First-principles data

compound & space group & theory & remark & result & measured \\
\hline
Cs3MnF7 & P4/mbm & r2SCAN+U & the magnetic order is undecided & maximum on-site magnetic moment 2.50 μB; saturation magnetic polarisation Js 0.16 T & - \\
Ni2Cr2O7 & P-31m & r2SCAN+rVV10 & - & maximum on-site magnetic moment 1.47 μB; saturation magnetic polarisation Js 0.00 T; magnitude of the spin polarisation of the Fermi-level density of states 0.0 % & - \\
Ca4VO5 & R-3m & r2SCAN+U & - & maximum on-site magnetic moment 2.24 μB; saturation magnetic polarisation Js 0.00 T; energy advantage of parallel spin alignment over the best alternative arrangement -83 meV per magnetic atom & - \\
MoOCl3 & P42nm & r2SCAN+rVV10 & the magnetic order is undecided & maximum on-site magnetic moment 0.37 μB; saturation magnetic polarisation Js 0.00 T; energy advantage of parallel spin alignment over the best alternative arrangement 0.0 meV per magnetic atom & - \\
Cu3Ni2S12 & P2/m & r2SCAN+rVV10 & the magnetic order is undecided & maximum on-site magnetic moment 1.11 μB; saturation magnetic polarisation Js 0.10 T; magnitude of the spin polarisation of the Fermi-level density of states 27 %; energy advantage of parallel spin alignment over the best alternative arrangement 3 meV per magnetic atom & - \\
TaSiO4 & I41/amd & r2SCAN meta-GGA & - & maximum on-site magnetic moment 0.47 μB; saturation magnetic polarisation Js 0.00 T; energy advantage of parallel spin alignment over the best alternative arrangement -13 meV per magnetic atom & - \\
MnV5O6 & Pmm2 & r2SCAN+U & - & maximum on-site magnetic moment 4.15 μB; saturation magnetic polarisation Js 0.00 T; energy advantage of parallel spin alignment over the best alternative arrangement -275 meV per magnetic atom & - \\
Cs2CoPdF6 & P4/mmm & r2SCAN+U & - & maximum on-site magnetic moment 2.63 μB; saturation magnetic polarisation Js 0.00 T; energy advantage of parallel spin alignment over the best alternative arrangement -180 meV per magnetic atom & - \\
Ge3VO8 & Pmmm & r2SCAN meta-GGA & - & maximum on-site magnetic moment 0.76 μB; saturation magnetic polarisation Js 0.00 T; energy advantage of parallel spin alignment over the best alternative arrangement -24 meV per magnetic atom & - \\
KCo3CrS5 & R3m & r2SCAN meta-GGA & - & maximum on-site magnetic moment 2.77 μB; saturation magnetic polarisation Js 0.00 T & - \\
Co7Se8 & P-3m1 & r2SCAN meta-GGA & the magnetic order is undecided & maximum on-site magnetic moment 2.03 μB; saturation magnetic polarisation Js 0.08 T; magnitude of the spin polarisation of the Fermi-level density of states 11 %; energy advantage of parallel spin alignment over the best alternative arrangement -2 meV per magnetic atom & - \\
Mn2CuZn & Fm-3m & r2SCAN meta-GGA & - & maximum on-site magnetic moment 3.85 μB; saturation magnetic polarisation Js 0.00 T; magnitude of the spin polarisation of the Fermi-level density of states 0.0 %; energy advantage of parallel spin alignment over the best alternative arrangement -23 meV per magnetic atom & - \\
CuZnMnO4 & Imma & r2SCAN+U & - & maximum on-site magnetic moment 2.67 μB; saturation magnetic polarisation Js 0.32 T; energy advantage of parallel spin alignment over the best alternative arrangement -53 meV per magnetic atom & - \\
FeInO3 & R3m & r2SCAN+U & - & maximum on-site magnetic moment 3.83 μB; saturation magnetic polarisation Js 0.00 T; energy advantage of parallel spin alignment over the best alternative arrangement -197.7 meV per magnetic atom & - \\
CsKMnAl4O9 & Cmcm & r2SCAN+U & - & maximum on-site magnetic moment 2.63 μB; saturation magnetic polarisation Js 0.00 T; energy advantage of parallel spin alignment over the best alternative arrangement -2 meV per magnetic atom & - \\
FeSbO4 & I41md & r2SCAN+U & - & maximum on-site magnetic moment 4.00 μB; saturation magnetic polarisation Js 0.00 T; energy advantage of parallel spin alignment over the best alternative arrangement -102.1 meV per magnetic atom & - \\
Sc6RuPtGa & Immm & r2SCAN meta-GGA & - & maximum on-site magnetic moment 0.04 μB; saturation magnetic polarisation Js 0.03 T; magnitude of the spin polarisation of the Fermi-level density of states 0.0 %; energy advantage of parallel spin alignment over the best alternative arrangement 0.2 meV per magnetic atom & - \\
Pb2CoTiO6 & I4mm & r2SCAN+U & the magnetic order is undecided & maximum on-site magnetic moment 2.79 μB; saturation magnetic polarisation Js 0.00 T; magnitude of the spin polarisation of the Fermi-level density of states 0.0 %; energy advantage of parallel spin alignment over the best alternative arrangement -3 meV per magnetic atom & - \\
BaFe2Cu4As2 & P4/mmm & r2SCAN+rVV10 & the magnetic order is undecided & maximum on-site magnetic moment 3.24 μB; saturation magnetic polarisation Js 0.00 T; magnitude of the spin polarisation of the Fermi-level density of states 0.0 %; energy advantage of parallel spin alignment over the best alternative arrangement -1.4 meV per magnetic atom & - \\
CaSmNiFeO6 & Pc & r2SCAN+U & 4f moments left out & maximum on-site magnetic moment 3.18 μB; saturation magnetic polarisation Js 0.54 T & - \\
Mn3WO6 & R3 & r2SCAN+U+rVV10 & - & maximum on-site magnetic moment 4.17 μB; saturation magnetic polarisation Js 0.51 T; energy advantage of parallel spin alignment over the best alternative arrangement -35 meV per magnetic atom & ordered moment 4.2 μB (Ni3TeO6-type, for Mn, 5 K, neutron powder diffraction) \\
NiV2Se4 & C2/m & r2SCAN meta-GGA & - & maximum on-site magnetic moment 1.85 μB; saturation magnetic polarisation Js 0.00 T; energy advantage of parallel spin alignment over the best alternative arrangement -12 meV per magnetic atom & - \\
K3RuO4 & P-1 & r2SCAN meta-GGA & - & maximum on-site magnetic moment 1.38 μB; saturation magnetic polarisation Js 0.26 T & - \\
Ba5Ni5Bi & P-6m2 & r2SCAN meta-GGA & - & maximum on-site magnetic moment 0.48 μB; saturation magnetic polarisation Js 0.06 T; magnitude of the spin polarisation of the Fermi-level density of states 13 %; energy advantage of parallel spin alignment over the best alternative arrangement 0.0 meV per magnetic atom & - \\
RbFe2Se3 & Cmcm & r2SCAN meta-GGA & - & maximum on-site magnetic moment 3.21 μB; saturation magnetic polarisation Js 0.00 T; energy advantage of parallel spin alignment over the best alternative arrangement -458 meV per magnetic atom & - \\
Rb2VNF5 & I4/mmm & r2SCAN+U & - & maximum on-site magnetic moment 1.25 μB & - \\
RbAgPd2F6 & R32 & HSE06 hybrid DFT & - & maximum on-site magnetic moment 1.39 μB; saturation magnetic polarisation Js 0.00 T; energy advantage of parallel spin alignment over the best alternative arrangement -191 meV per magnetic atom & - \\
BaHoFe4O7 & C2 & r2SCAN+U & 4f moments left out & maximum on-site magnetic moment 3.54 μB; saturation magnetic polarisation Js 0.00 T; energy advantage of parallel spin alignment over the best alternative arrangement -47 meV per magnetic atom & - \\
NaFePO4 & Pnma & r2SCAN+U & - & maximum on-site magnetic moment 3.41 μB; saturation magnetic polarisation Js 0.00 T; energy advantage of parallel spin alignment over the best alternative arrangement -3 meV per magnetic atom & - \\
K4V7SbO20 & Pc & r2SCAN+U & the magnetic order is undecided & maximum on-site magnetic moment 1.42 μB; saturation magnetic polarisation Js 0.05 T; energy advantage of parallel spin alignment over the best alternative arrangement 0.0 meV per magnetic atom & - \\
K2Tl4Cu3Cl10 & Pmm2 & r2SCAN meta-GGA & the magnetic order is undecided & maximum on-site magnetic moment 0.26 μB; saturation magnetic polarisation Js 0.02 T; magnitude of the spin polarisation of the Fermi-level density of states 99 %; energy advantage of parallel spin alignment over the best alternative arrangement 0.0 meV per magnetic atom & - \\
HfCr6Be6 & Immm & r2SCAN meta-GGA & - & maximum on-site magnetic moment 2.56 μB; saturation magnetic polarisation Js 0.00 T; magnitude of the spin polarisation of the Fermi-level density of states 0.0 %; energy advantage of parallel spin alignment over the best alternative arrangement -237 meV per magnetic atom & - \\